{"formula": "In2SSe2", "sg": "P-3m1", "case": "-2% biaxial strain in the (0001) plane", "xc": "DFT-LDA", "mean atomic volume [Å3/atom]": 23.3}
{"formula": "Ru3NiSi8", "sg": "Cmmm", "xc": "DFT (PBEsol)", "mean atomic volume [Å3/atom]": 14.3}
{"formula": "Cd4Zn2S3Se3", "sg": "P3m1", "xc": "DFT-LDA", "mean atomic volume [Å3/atom]": 24.0}
{"formula": "graphite (carbon)", "sg": "P63/mmc", "xc": "rev-vdW-DF2", "mean atomic volume [Å3/atom]": 8.7, "expt.": "volume 8.82 Å³/atom (diffraction)"}
{"formula": "HfZrO4", "sg": "Pban", "xc": "r2SCAN meta-GGA", "mean atomic volume [Å3/atom]": 11.1}
{"formula": "PtNiSi", "sg": "F-43m", "xc": "DFT (PBEsol)", "mean atomic volume [Å3/atom]": 14.2}
{"formula": "ScInO3", "sg": "I4/mcm", "xc": "SevenNet-l3i5 (machine-learned potential)", "mean atomic volume [Å3/atom]": 13.0}
{"formula": "CoNiGeSi", "sg": "P21/m", "case": "ε_[001] = +2.25%, uniaxial", "xc": "DFT (PBE)", "mean atomic volume [Å3/atom]": 12.9}
{"formula": "ScLaO3", "sg": "R3c", "xc": "PET-MAD-S 1.6 (machine-learned potential)", "mean atomic volume [Å3/atom]": 13.4, "expt.": "ScLaO3 (Pnma): volume 13.31 Å³/atom (diffraction)"}
{"formula": "β-germanium nitride", "sg": "P63/m", "case": "ε_[0001] = -1%, uniaxial", "xc": "PET-MAD-S 1.6 (machine-learned potential)", "mean atomic volume [Å3/atom]": 12.2}
{"formula": "Tl2ClI", "sg": "Amm2", "xc": "rVV10", "mean atomic volume [Å3/atom]": 35.8}
{"formula": "MgZn3O4", "sg": "P3m1", "xc": "PET-OMAD-S (machine-learned potential)", "mean atomic volume [Å3/atom]": 11.8}
{"formula": "thenardite (Na2SO4)", "sg": "Fddd", "xc": "SevenNet-l3i5 (machine-learned potential)", "mean atomic volume [Å3/atom]": 13.1, "expt.": "volume 12.67 Å³/atom (diffraction)"}
{"formula": "Ba2ZrSnO6", "sg": "P4/mmm", "case": "biaxially strained by +3% in the (100) plane", "xc": "rigid-ion Morse (force field)", "mean atomic volume [Å3/atom]": 15.1}
{"formula": "MgNiFe4O8", "sg": "R3m", "case": "under 3 GPa", "xc": "PET-OMat-S (machine-learned potential)", "mean atomic volume [Å3/atom]": 10.8}
{"formula": "RbCuTiN2", "sg": "P-4m2", "xc": "PET-OMat-S (machine-learned potential)", "mean atomic volume [Å3/atom]": 17.0}
{"formula": "LiErSe2", "sg": "R-3m", "xc": "MACE-MPA-0 (machine-learned potential)", "mean atomic volume [Å3/atom]": 23.0}
{"formula": "ordered AlP0.5As0.5", "sg": "R3m", "case": "biaxially strained by -2.4% in the (0001) plane", "xc": "DFT (PBEsol)", "mean atomic volume [Å3/atom]": 20.9}
{"formula": "Ca2Y2CP2", "sg": "P-6m2", "xc": "PET-MAD-S 1.6 (machine-learned potential)", "mean atomic volume [Å3/atom]": 24.7}
{"formula": "MgPd6Au", "sg": "P4/mmm", "xc": "PET-OMAD-S (machine-learned potential)", "mean atomic volume [Å3/atom]": 15.0}
{"formula": "ordered Ta0.5Nb0.5P", "sg": "P-6m2", "xc": "PET-MAD-S 1.6 (machine-learned potential)", "mean atomic volume [Å3/atom]": 15.8}
{"formula": "TaSiC2", "sg": "P3m1", "xc": "DFT (PBE)", "mean atomic volume [Å3/atom]": 12.5}
{"formula": "AlB3Sb4", "sg": "C2/m", "xc": "rVV10", "mean atomic volume [Å3/atom]": 21.5}
{"formula": "Li2In3Sn2Pb", "sg": "Pmmm", "case": "biaxially strained by +0.75% in the (001) plane", "xc": "PW91", "mean atomic volume [Å3/atom]": 25.6}
{"formula": "epsilon-Ag3Sn", "case": "ε_[001] = -1.6%, uniaxial", "xc": "DFT (PBE)", "mean atomic volume [Å3/atom]": 19.4, "expt.": "unstrained Ag3Sn (Pmmn): volume 18.49 Å³/atom (diffraction)"}
{"formula": "Ru3Cu2NiAl6", "sg": "Cmmm", "xc": "PET-OMat-S (machine-learned potential)", "mean atomic volume [Å3/atom]": 13.2}
{"formula": "CrTi2HfN4", "sg": "Pmmm", "case": "biaxially strained by -1% in the (001) plane", "xc": "DFT (PBEsol)", "mean atomic volume [Å3/atom]": 9.5}
{"formula": "Sn2Si4C3Ge3", "sg": "P3m1", "xc": "DFT-LDA", "mean atomic volume [Å3/atom]": 16.6}
{"formula": "strontium hafnate (SrHfO3)", "sg": "Pm-3m", "case": "under 20 GPa", "xc": "SevenNet-l3i5 (machine-learned potential)", "mean atomic volume [Å3/atom]": 12.9}
{"formula": "NaBiHf2O6", "sg": "Fm-3m", "xc": "DFT (PBEsol)", "mean atomic volume [Å3/atom]": 13.4}
{"formula": "SnAg2In", "sg": "Fm-3m", "case": "under 12 GPa", "xc": "DFT-LDA", "mean atomic volume [Å3/atom]": 18.1}
{"formula": "RhCo", "sg": "P63/mmc", "xc": "MACE-MPA-0 (machine-learned potential)", "mean atomic volume [Å3/atom]": 12.9}